Calculated properties

[r²SCAN] TiVRu2 in Fm-3m: volume = 14 Å³ per atom
[r2SCAN+U] monoclinic Zn2VO4 in C2/m: volume = 10 Å³ per atom
[r²SCAN] monoclinic SrAg2MgF6 in P21/c: volume = 14 Å³ per atom
[r²SCAN] hexagonal Y3Ni2RhIn3 in P-62m: volume = 21 Å³ per atom
[r2SCAN+U] monoclinic CaPuO2I in P21/m: volume = 23 Å³ per atom
[r2SCAN+U+rVV10] Ga2CrCl8 in C2/m: volume = 26 Å³ per atom
[r²SCAN] orthorhombic MgSb2H2F14 in Pnma: volume = 14 Å³ per atom; vs measured: volume 14.14 Å³/atom (diffraction)
[r²SCAN] tetragonal Y5Ir2Pb in I4/mcm: volume = 26 Å³ per atom
[r²SCAN] LaPdAgIn in R3m: volume = 24 Å³ per atom
[r²SCAN] monoclinic CaIrF6·2H2O in P21/c: volume = 11 Å³ per atom; vs measured: volume 10.93 Å³/atom (296 K, diffraction)
[r²SCAN] rhombohedral Y3TiFe8 in R3m: volume = 16 Å³ per atom
[r²SCAN] MgRuCuSn in F-43m: volume = 16 Å³ per atom
[r²SCAN] olivine-type NaYbGeO4: volume = 13 Å³ per atom
[r²SCAN] monoclinic Na3Mg2OsO6 in C2/m: volume = 11 Å³ per atom
[r²SCAN] tetragonal La2AuGa10 in I4/mmm: volume = 20 Å³ per atom
[r2SCAN+rVV10] HgB2C8N8 in P-3m1: volume = 16 Å³ per atom
[r2SCAN+U] orthorhombic FrCrVF6 in Imma: volume = 16 Å³ per atom
[r2SCAN+rVV10] orthorhombic La3CBi in Pnma: volume = 28 Å³ per atom
[r2SCAN+U+rVV10] monoclinic CdMn2Cl6 in C2/m: volume = 24 Å³ per atom
[r2SCAN+rVV10] C11H10N4O3 in P-1: volume = 9 Å³ per atom
[r2SCAN+rVV10] monoclinic C8H10N2O3 in Cc: volume = 9 Å³ per atom; vs measured: volume 10.17 Å³/atom (223 K, diffraction)
[r²SCAN] tetragonal BaAg6Sn2 in P4/mmm: volume = 23 Å³ per atom
[r2SCAN+U] trigonal FrEuMo2O8 in P-3m1: volume = 22 Å³ per atom
[r2SCAN+U] tetragonal CrRhSnO6 in P42nm: volume = 11 Å³ per atom
[r²SCAN] monoclinic Nb2Mn4Al3C3 in C2/c: volume = 12 Å³ per atom
[r²SCAN] tetragonal Mg2PdAu in P4/mmm: volume = 17 Å³ per atom
[r2SCAN+rVV10] orthorhombic Y2AlSb in Amm2: volume = 26 Å³ per atom
[r2SCAN+rVV10] orthorhombic NOF in P212121: volume = 13 Å³ per atom
[r²SCAN] orthorhombic Ca7Ge6 in Pnma: volume = 26 Å³ per atom; vs measured: volume 25.75 Å³/atom (diffraction)
[r²SCAN] ScAuAs2 in P4/nmm: volume = 19 Å³ per atom
[r²SCAN] tetragonal LaNb2Ge2 in I4/mmm: volume = 21 Å³ per atom
[r²SCAN] monoclinic SrReO4Cl in C2/m: volume = 21 Å³ per atom